Calculated properties

GGA-PBE predicts that GeSi3 (P3m1, trigonal) has a volume of 21.1 Å³/atom.

In experiments on unstrained Mn3O4 (I41/amd), the volume is 11.21 Å³/atom (diffraction). GGA-PBEsol gives Mn3O4 (Fdd2, orthorhombic) (under uniaxial strain of -1.6% in the [001] direction) a volume of 10.7 Å³/atom.

MACE-MPA-0 (machine-learned potential) predicts that CdB2ZrO6 (R-3, rhombohedral) has a volume of 11.4 Å³/atom.

PBE+D3(BJ) predicts that Na2SrSnO4 (P-6m2, hexagonal) (remark: doubtful: it includes the strain energy of another functional's geometry) has a formation energy of -1.85 eV/atom.